Computed values

Within DFT (r2SCAN), Nb2N3 (Pnma) is found to have a cell volume per atom of 10.0 Å3/atom.

Within DFT (r2SCAN), trigonal MgSiF₆ (No. 149) is found to have a cell volume per atom of 10.7 Å3/atom.

hexagonal AgC (No. 187) was studied in DFT (r2SCAN), where its cell volume per atom equals 19.1 Å3/atom.

tetragonal AgGaSiTe₄ (No. 82) was studied in DFT (r2SCAN), where its cell volume per atom equals 31.1 Å3/atom.

Within DFT-PBE, rhombohedral Ni₂InSe₃ (No. 166) is found to have a cell volume per atom of 21.3 Å3/atom.

Within DFT-PBE, monoclinic CsAuI₂Cl (No. 12) is found to have a cell volume per atom of 41.4 Å3/atom.

Within PBE0, rhombohedral Lu₄V₃ReO₁₄ (No. 166) is found to have a cell volume per atom of 11.2 Å3/atom.

Mn3Fe5 (P4/mmm) was studied in DFT (r2SCAN), where its cell volume per atom equals 12.5 Å3/atom.

RhVO4 (Cmcm) was studied in r2SCAN+U, where its cell volume per atom equals 12.0 Å3/atom.

rhombohedral Cs₅CuBi₂ (No. 166) was studied in DFT (r2SCAN), where its cell volume per atom equals 46.9 Å3/atom.

triclinic FeMoO₅ (No. 2) was studied in r2SCAN+U, where its cell volume per atom equals 13.3 Å3/atom.

monoclinic H₂SO₄ (No. 15) was studied in r2SCAN+rVV10, where its cell volume per atom equals 10.4 Å3/atom. In experiments on H2SO4 (C2/c), the volume is 11.15 Å³/atom (diffraction).

tetragonal K₃BiCo₂W₂O₁₂ (No. 134) was studied in r2SCAN+U, where its cell volume per atom equals 12.1 Å3/atom.

Na5Mn5P4N (P-1) was studied in DFT (r2SCAN), where its cell volume per atom equals 18.1 Å3/atom.

Within r2SCAN+rVV10, tetragonal ordered Cs₁.₂₅Rb₀.₇₅CaCl₄ (No. 99) is found to have a cell volume per atom of 34.0 Å3/atom.

Na2CaCl4 (I-42d) was studied in r2SCAN+rVV10, where its cell volume per atom equals 22.6 Å3/atom.

Within r2SCAN+U, monoclinic SrMn₄O₅ (No. 5) is found to have a cell volume per atom of 14.4 Å3/atom.

Within DFT (r2SCAN), trigonal MgZn₂N₂ (No. 164) is found to have a cell volume per atom of 10.9 Å3/atom.

Within DFT-PBE, triclinic Mn₃S₁₆ (No. 2) is found to have a cell volume per atom of 27.6 Å3/atom.

Within DFT (r2SCAN), Hf3CoOs3Si2 (P-62m) is found to have a cell volume per atom of 15.5 Å3/atom.

Within DFT (r2SCAN), monoclinic SrHgO₂ (No. 15) is found to have a cell volume per atom of 18.9 Å3/atom. Experiment gives SrHgO2 (P3221) a volume of 20.14 Å³/atom (diffraction).

Within r2SCAN+rVV10, trigonal Na₂MgS₂ (No. 164) is found to have a cell volume per atom of 19.8 Å3/atom.

Within hybrid DFT (HSE06), AlAs is found to have a cell volume per atom of 22.9 Å3/atom. Experiment gives it a volume of 22.67 Å³/atom (diffraction).

Within DFT (r2SCAN), orthorhombic YZr₂CuGa₂ (No. 63) (non-spin-polarized) is found to have a cell volume per atom of 20.1 Å3/atom.

Within DFT (r2SCAN), tetragonal MgHfPd₂Sb₂ (No. 122) is found to have a cell volume per atom of 21.1 Å3/atom.

rhombohedral CsRbO (No. 160) was studied in hybrid DFT (HSE06), where its cell volume per atom equals 34.4 Å3/atom.

Within DFT (r2SCAN), tetragonal Li₅Mn₄Sb₄ (No. 99) is found to have a cell volume per atom of 20.7 Å3/atom.

Within DFT (r2SCAN), Ba3FeN3 (P63/m) is found to have a cell volume per atom of 22.5 Å3/atom.

tetragonal MnCuAs (No. 129) was studied in DFT (r2SCAN), where its cell volume per atom equals 16.5 Å3/atom.

Within DFT-PBE, monoclinic YTe₃ (No. 11) is found to have a cell volume per atom of 34.9 Å3/atom.

orthorhombic BiSeI (No. 62) was studied in rev-vdW-DF2, where its cell volume per atom equals 33.0 Å3/atom. When BiSeI (Pnma) is measured, the volume is 32.34 Å³/atom (293 K, diffraction).

rhombohedral AgBiO₃ (No. 148) was studied in DFT-PBE, where its cell volume per atom equals 15.4 Å3/atom. When it is measured, the volume is 14.81 Å³/atom (diffraction).